Calculated properties

With v2-sregTM, we obtain for Ba$_2$Bi$_2$O$_2$S$_3$ in C2/m a calculated minimum direct band gap of 1.862 eV.
Calculations on CdSe$_2$Sn in P6$_3$mc with HISS+SOC yield a calculated minimum direct band gap of 1.838 eV.
Calculations on CuAgRb2Te2 in P-6m2 (at the lattice parameters of K2AgCuTe2) with PBE0 yield a calculated minimum direct band gap of 2.184 eV.
Calculations on Br$_4$Cs$_2$InK in P2/m (4.5 GPa) with HSE yield a calculated minimum direct band gap of 3.635 eV.
Calculations on chalcopyrite AuInS$_2$ with HSEsol+SOC yield a calculated minimum direct band gap of 0.166 eV.
Calculations on GeLi$_2$SSe$_3$Sn in Cm (-0.8% (100) biaxial strain) with PBE0 yield a calculated minimum direct band gap of 3.090 eV.
Calculations on Al$_2$Se$_2$Te in I4$_1$md (2 GPa) with HSE yield a calculated minimum direct band gap of 3.321 eV.
With HISS, we obtain for Al4AsSb3 in Pmm2 a calculated minimum direct band gap of 1.710 eV.
With B1WC, we obtain for Bi$_2$O$_2$Se in I4/mmm (-1.5% (110) biaxial strain) a calculated minimum direct band gap of 2.343 eV, a ΔE vs. the undeformed cell of 5.392 meV/atom and an average of the two in-plane principal stresses (tension taken as positive) of -3.065 GPa.
With BEEF-vdW, we obtain for chalcostibite CuS$_2$Sb (+2.4% (100) biaxial strain) a calculated minimum direct band gap of 0.640 eV. In the lab, unstrained CuS2Sb (orthorhombic chalcostibite, Pnma) shows a smallest direct gap of 1.41 eV (powder, UV-VIS-NIR diffuse reflectance).
With GLLB-SC, we obtain for chalcopyrite MgP$_2$Si in I$\bar{4}$2d a calculated minimum direct band gap of 2.474 eV. Experiment gives MgP2Si (I-42d) a band gap of 2.34 eV (chalcopyrite, UV-vis-NIR transmittance).
With evGW0@PBEsol, we obtain for Br$_4$Rb$_2$Se in I4/mmm a calculated minimum direct band gap of 4.481 eV.